Calculated properties

PBE+U run on VPtO4 (No. 109) finished: cell volume per atom = 10.7 Å3/atom
r2SCAN+rVV10 run on TcI2Cl2 (No. 13) finished: cell volume per atom = 30.5 Å3/atom
r2SCAN run on VLaSr2O6 (No. 36) finished: cell volume per atom = 16.4 Å3/atom
r2SCAN+rVV10 run on InCl (No. 62) finished: cell volume per atom = 28.2 Å3/atom [measured: InCl (P213): volume 29.56 Å³/atom (diffraction)]
PBE run on Cu2Lu (No. 191) finished: cell volume per atom = 17.5 Å3/atom
PBE run on Co5Hf (No. 191) finished: cell volume per atom = 12.8 Å3/atom
r2SCAN+rVV10 run on K2TiB2O6 (No. 164) finished: cell volume per atom = 12.6 Å3/atom
r2SCAN+rVV10 run on Cs2TeO3 (P321) finished: cell volume per atom = 25.6 Å3/atom
r2SCAN run on YEuLi2O4 (No. 4) finished: cell volume per atom = 13.4 Å3/atom
r2SCAN run on NaLi4F5 (R-3m) finished: cell volume per atom = 8.7 Å3/atom
r2SCAN+rVV10 run on cubic perovskite HfBaS3 finished: cell volume per atom = 24.6 Å3/atom
r2SCAN+U run on MnNiBi2O6 (No. 14) finished: cell volume per atom = 11.6 Å3/atom
optB86b-vdW run on ZrBr3 (No. 12) finished: cell volume per atom = 29.8 Å3/atom
r2SCAN run on Hf3Li3N5 (No. 160) finished: cell volume per atom = 11.1 Å3/atom
r2SCAN run on Ag3K3Sb2 (No. 166) finished: cell volume per atom = 31.1 Å3/atom
PBE run on double perovskite TiMnLa2O6 finished: cell volume per atom = 12.9 Å3/atom
HSEsol run on Be3Rb2TeSe3 (No. 9) finished: cell volume per atom = 23.8 Å3/atom
r2SCAN run on W2BiAgO8 (No. 82) finished: cell volume per atom = 13.5 Å3/atom
r2SCAN run on Mn3Li3SiAs2 (No. 189) finished: cell volume per atom = 15.7 Å3/atom
PBE run on cubic Laves phase Rh2Y finished: cell volume per atom = 17.9 Å3/atom [measured: volume 17.29 Å³/atom (diffraction)]
PBE run on AgScP2S6 (P-31c) finished: cell volume per atom = 25.3 Å3/atom [measured: volume 21.28 Å³/atom (diffraction)]
HSE06 run on CaGeF6 (R-3) finished: cell volume per atom = 16.2 Å3/atom
r2SCAN run on InCu4Mg (No. 216) finished: cell volume per atom = 14.2 Å3/atom
optB86b-vdW run on SnF2 (No. 107) finished: cell volume per atom = 16.8 Å3/atom [measured: SnF2 (P212121): volume 18.11 Å³/atom (diffraction)]